Simulation summary

formula  symmetry  theory  atomic volume [A^3/atom]  expt.
IrWO$_{4}$  Cmmm, #65  GGA-PBEsol  11  -
PdS  P4$_{2}$/mmc, #131  GGA-PBEsol  18  PdS (P42/m): volume 17.07 Å³/atom (diffraction)
Li$_{4}$K$_{2}$SbAs  Pmm2, #25  PBE0-1/3  25  -
W$_{2}$ZnMgO$_{8}$  P2, #3  HSE  11  -
ZnPt$_{2}$Fe  P4/mmm, #123  r²SCAN  14  -
HfTe  P4/nmm  optB88-vdW  25  -
BiAu$_{2}$Sr$_{2}$  Cmmm, #65  r²SCAN  28  -
Y4SeS7  P1  HSE  23  -